First-principles data

At the DFT-LDA level, Y6AlC2Pb (space group P4/mmm) (-1% biaxial strain in the (001) plane) shows a volume of 22 Å³/atom.
At the DFT-LDA level, CaI2 (space group #58) shows a volume of 38 Å³/atom.
At the GGA-PBEsol level, SnGeSi4O12 (space group #5) ((001) plane strained biaxially by -0.8%) shows an energy relative to the unstrained cell of 0.594 meV/atom and a mean in-plane stress, positive in tension of -0.528 GPa.
According to PET-OMat-S+D3(BJ) (machine-learned potential), In2AlGaSb3As (space group #38) has a lowest optical phonon at the zone centre (negative if imaginary) of 29.71 cm⁻¹.
According to DFT-LDA, rocksalt InAs has a density of states within about 0.2 eV of the Fermi level of 0.567 states/eV per atom and a mean Fermi velocity of 8.608 10⁵ m/s.
At the GGA-PBEsol level, W2SeTe3 (space group P3m1) shows a computed band gap of 0.7 eV.
At the CHGNet 0.3.0 (machine-learned potential) level, La2FeAlO6 (space group #148) shows a lowest optical phonon at the zone centre (negative if imaginary) of -37.70 cm⁻¹.
According to GGA-PBE, MnCrOS (space group #6) has a volume of 14 Å³/atom.
According to SevenNet-0 (machine-learned potential), RuCuAl2 (space group #123) has a volume of 13 Å³/atom.
According to GW (G0W0 from PBEsol), Al2PAs (space group P-4m2) (+1% uniaxial strain along [110]) has a computed band gap of 2.0 eV.
At the GFN1-xTB (tight binding) level, anatase TiO2 ((001) plane strained biaxially by -0.75%) shows an energy relative to the unstrained cell of 0.774 meV/atom and a mean in-plane stress, positive in tension of -1.620 GPa.
According to PBE0@PBE, Na2TaNbO6 (space group P4/mmm) (-4.5% biaxial strain in the (001) plane, other dimensions held) has a computed band gap of 4.5 eV.
In experiments on GaPO4 (P3121), the volume is 12.60 Å³/atom (173 K, diffraction). At the r2SCAN meta-GGA level, α-GaPO4 shows a volume of 13 Å³/atom.
According to SevenNet-0 (machine-learned potential), ZrTi2 (space group #191) ((0001) plane strained biaxially by +1.5%, remaining dimensions unchanged) (remark: without LO-TO splitting) has a highest zone-center phonon frequency of 124 cm-1.
When unstrained MgF2 (P42/mnm) is measured, the band gap is 12.2 eV. According to HSE06@PBE, rutile MgF2 (space group #136) (-4.5% strain along the [100] axis, no transverse cell relaxation) has a computed smallest direct gap of 9.659 eV.
According to HSE06@PBE, YPb2TaO6 (space group #123) (P = 12 GPa) has a computed smallest direct gap of 3.161 eV.
According to GGA-PBE, Ta2RuCN2 (space group Cm) has a density of 11.93 g/cm³, a mean distance to the nearest neighbour of 2.061 Å, a lattice constant a of 10.69 Å, a lattice constant b of 2.939 Å, a lattice constant c of 4.826 Å and a β of the conventional cell of 112.7 °.
At the DFT-LDA level, VN (space group #194) ((0001) plane strained biaxially by -1%) shows a density of states within about 0.2 eV of the Fermi level of 0.410 states/eV per atom, a mean Fermi velocity of 2.911 10⁵ m/s, an energy relative to the unstrained cell of 3.325 meV/atom and a mean in-plane stress, positive in tension of -7.463 GPa.
Measurements on TaTe2 (C2/m) find a band gap of 0 eV (metallic, no gap). According to r2SCAN meta-GGA, 1T'-TaTe2 has a computed band gap of 0.0 eV.
According to rSCAN, Nb3Sn (space group Pm-3m) (-1.5% biaxial strain in the (111) plane) has a density of states within about 0.2 eV of the Fermi level of 0.924 states/eV per atom and a mean Fermi velocity of 3.116 10⁵ m/s.
At the GGA-PBE level, Ta2TiC3 (space group P-3m1) (-1.5% biaxial strain in the (11-20) plane) shows a strain normal to the (11-20) plane of 0.890 %.
According to HSE06@PBE, YInGaN3 (space group #44) has a computed smallest direct gap of 1.765 eV.
According to r²SCAN+rVV10, WMoTe4 (space group #187) has a computed band gap of 0.9 eV.
According to PBE+U, Gd2Tl15Ge2 (space group #166) has a lattice constant a of 10.99 Å and a lattice constant c of 17.86 Å.